Zn$_{2}$SSe (P-4m2), pressurized to 3 GPa by r²SCAN => lowest zone-centre optic mode frequency (negative when imaginary) 61.58 cm^-1
TaVCSi (P-3m1) by GGA-PBEsol => DOS within ~0.2 eV of E$_{F}$ 0.469 states/eV per atom, Voigt–Reuss–Hill shear modulus 112.0 GPa, VRH-averaged elastic modulus E 288.1 GPa, elastic constant C$_{11}$ 319.2 GPa, elastic constant C$_{12}$ 150.7 GPa, elastic constant C$_{13}$ 189.0 GPa
Mg2SiO4 (Fd-3m), -3% uniaxial strain along [111] by rigid-ion Morse (force field) => energy relative to the unstrained structure 7.398 meV/atom, stress along the uniaxial loading direction (positive for tension) -8.057 GPa
Rb2TlSbO4 (Imm2), on the lattice of Rb2TlPO4 by HSE06+BSE => E$_{B}$ of the lowest-lying direct exciton 0.786 eV, optical gap (lowest bright exciton) 3.257 eV, refractive index at 589 nm including excitonic effects 2.216
InI (Cmcm) by HSE06 => calculated E$_{gap}$ 1.87 eV
Sc$_{2}$InAl$_{2}$GaN$_{6}$ (Pm) by GW (G0W0@HSE06) => calculated E$_{gap}$ 3.20 eV
sphalerite-type cadmium selenide, (110) plane strained biaxially by +1% by bond-order (force field) => average volume per atom 27.9 Å3/atom; vs measured: unstrained CdSe (P63mc): volume = 28.05 Å³/atom (diffraction)
Pb$_{2}$CdSe$_{2}$Te (P3m1) by HSE06 => calculated direct gap E$_{g}$,dir 0.996 eV
Mg5Cd3C4 (P-43m) by HISS => effective mass of electrons 0.13 mₑ
Ba$_{2}$CaZn$_{3}$O$_{3}$S$_{3}$ (R3), (0001) plane strained biaxially by -4.5% by r²SCAN => average volume per atom 18.9 Å3/atom
Ca$_{2}$Ga$_{4}$SO$_{7}$ (R3m) by r2SCAN+D3(BJ)-ATM => ε$_{s}$ 20.7
Na$_{2}$MgBrClI$_{2}$ (Immm) by r²SCAN => ΔE$_{f}$ -1.66 eV per atom
Cs$_{2}$InSb (Amm2) by GGA-PBEsol (remark: doubtful: the gap is so narrow that the bands may be inverted) => harmonic average of the effective mass of holes over crystal directions 0.608 mₑ
Ta$_{3}$P$_{5}$ (Cmcm), under biaxial strain of +3% in the (010) plane, other dimensions fixed by r²SCAN => average distance from each atom to its closest neighbor 2.460 Å, shortest Ta nearest-neighbour distance 2.470 Å, longest Ta bond length in the first coordination shell 2.560 Å
Ga$_{5}$P$_{2}$As$_{3}$ (R3m) by r²SCAN => ΔE$_{f}$ -0.48 eV per atom
Zr$_{3}$IrRh$_{2}$Zn$_{3}$ (P-62m) by MACE-MPA-0 (machine-learned potential) => lowest zone-centre optic mode frequency (negative when imaginary) 85.96 cm^-1
MgNi2Sb (Immm) by GAM => average volume per atom 14.4 Å3/atom; vs measured: MgNi2Sb (Fm-3m): volume = 13.84 Å³/atom (diffraction)
AlVPd2 (P4/mmm) by PET-OMAD-S (machine-learned potential) => elastic constant C$_{44}$ 118.4 GPa, Poisson's ratio ν$_{H}$ in the Hill approximation 0.311, polycrystalline longitudinal sound velocity 5.777 km/s, transverse sound velocity v$_{t}$ of the polycrystalline aggregate 3.025 km/s, Debye characteristic temperature from elastic data 419.6 K
TiRh$_{7}$ (Fm-3m), (001) plane strained biaxially by +1% by HSE06 => DOS within ~0.2 eV of E$_{F}$ 0.826 states/eV per atom, energy relative to the unstrained structure 3.742 meV/atom, mean in-plane stress σ$_{∥}$ (positive = tensile) 4.269 GPa
Ti$_{3}$ReNi$_{2}$ (P4/mmm), +1.5% uniaxial strain parallel to [100] by HSE06 => lowest zone-centre optic mode frequency (negative when imaginary) 98.68 cm^-1
SrLaAgSe$_{3}$ (Cmcm) by GGA-PBEsol => ΔE$_{f}$ -1.56 eV per atom
Cd$_{4}$SnTe$_{5}$ (R-3m), constrained to the Pb$_{4}$SnTe$_{5}$ lattice by MACE-MPA-0 (machine-learned potential) => lowest zone-centre optic mode frequency (negative when imaginary) -59.49 cm^-1
Mg$_{2}$HgZn$_{5}$S$_{8}$ (P3m1) by HISS => effective mass of electrons 0.28 mₑ
ZrNbTi$_{2}$N$_{4}$ (Pmm2) by r²SCAN => bulk resistivity at room temperature 34.3 μΩ·cm